Calculated properties

| Compound | Space group | Case | Method | Remark | Result | measured |
|---|---|---|---|---|---|---|
| chromium trioxide (CrO3) | Ama2 | -2.4% biaxial strain in the (001) plane | DFT (PBE) | - | calculated smallest direct gap 1.959 eV | unstrained CrO3 (Ama2): optical gap 2.0 eV (crystalline) |
| fcc cobalt | - | at 5 GPa | DFT (r2SCAN) | - | net magnetic moment 1.81 μB/atom | Co (fcc, Fm-3m) at ambient pressure: saturation moment per atom 1.7 μB (approximate value) |
| In3Al3N4As2 | P3m1 | - | DFT (r2SCAN) | - | volume 16.8 Å³/atom | - |
| Cu2WS2Se2 | - | two-dimensional (2D) nanosheet | DFT (PBE) | doubtful | ionization energy 5.54 eV | - |
| CdMg5Te6 | C2 | - | optB88-vdW | - | hole mass (harmonic mean over directions) 0.526 m_e | - |
| dicobalt silicide (Co2Si) | P6_3/mmc | - | DFT (PBEsol) | doubtful: it includes the strain energy of another functional's geometry | formation energy -0.47 eV/atom | Co2Si (Co2Si type, orthorhombic, Pnma): formation enthalpy -27.6 kcal/mol |
| RbYS2 | R-3m | +2% biaxial strain in the (11-20) plane | DFT (PBE) | - | strain normal to the (11-20) plane -1.000 % | - |
| CoNi3Ge4 | Pm | - | DFT (PBEsol) | - | volume 13.0 Å³/atom | - |
| Au4N3Br2Cl | C2 | +3% uniaxial strain along [100] | DFT (r2SCAN) | - | calculated band gap 0.00 eV | - |
| MnFe3Pd2Pt2 | P4mm | - | DFT (r2SCAN) | - | net magnetic moment 1.93 μB/atom | - |
| HfSSe | P2/m | - | HSE06@PBE | - | calculated smallest direct gap 1.468 eV | - |
| ordered W0.75Mo0.25SSe | P3m1 | -3% biaxial strain in the (0001) plane, other dimensions held | DFT (PBEsol) | - | hole mass (harmonic mean over directions) 0.926 m_e | - |
| B2 cobalt aluminide | - | - | PET-OMAD-S (machine-learned potential) | without LO-TO splitting | highest zone-center phonon frequency 335 cm-1 | - |
| In2GaPAs2 | Imm2 | +1% biaxial strain in the (100) plane | DFT (PBE) | - | longest distance from As to its first shell of neighbours 2.663 Å; strain normal to the (100) plane -0.581 % | - |
| FeNi | P4/mmm | on the lattice of FePt | PBE+rVV10L | - | net magnetic moment 1.76 μB/atom | unstrained Fe0.5Ni0.5 (alloy, Fm-3m): saturation moment per atom 1.69 μB (experimental value quoted from Swartzendruber et al.) |
| chromium nitride (CrN) | P6_3mc | - | SevenNet-l3i5 (machine-learned potential) | - | volume 8.0 Å³/atom | CrN (Fm-3m): volume 8.92 Å³/atom (diffraction) |
| HfZrTiN3 | P3m1 | -1% uniaxial strain along [0001] | DFT (PBE) | - | lattice constant a 3.178 Å; lattice constant c 7.634 Å; density 8.943 g/cm³; mean distance to the nearest neighbour 2.209 Å; shortest distance from N to its first shell of neighbours 2.161 Å; longest distance from N to its first shell of neighbours 2.306 Å | - |
| FeCoNi2 | Cmmm | - | DFT-LDA | doubtful: it includes the strain energy of another functional's geometry | formation energy 0.02 eV/atom | - |
| TiV2Co9 | R3m | - | DFT (PBE) | - | net magnetic moment 0.00 μB/atom | - |
| K4SnS4 | P-43m | -1.5% biaxial strain in the (001) plane | DFT (PBE) | - | volume 31.0 Å³/atom | - |
| GeSi11 | Pmm2 | - | optB88-vdW | - | hole mass (harmonic mean over directions) 0.221 m_e; shear modulus (Hill average) 63.66 GPa; Young's modulus (Hill average) 153.1 GPa; Poisson's ratio (Hill average) 0.202; Vickers hardness (empirical estimate) 9.613 GPa | - |
| ordered AgI0.5Br0.5 | P4/nmm | - | DFT (PBE) | without LO-TO splitting | highest zone-center phonon frequency 122 cm-1 | - |
| Cr2OSI2 | Pmm2 | at 1 GPa | r2SCAN+rVV10 | - | lattice constant a 3.545 Å; lattice constant b 4.402 Å; lattice constant c 8.650 Å; density 4.993 g/cm³; mean distance to the nearest neighbour 2.359 Å; shortest distance from Cr to its first shell of neighbours 2.154 Å | - |
| CaPt5 | P6/mmm | - | DFT (PBEsol) | - | lattice constant a 5.315 Å; lattice constant c 4.377 Å; density 15.75 g/cm³; mean distance to the nearest neighbour 2.731 Å | a = 5.322, c = 4.368 Å (Cu5Ca type) |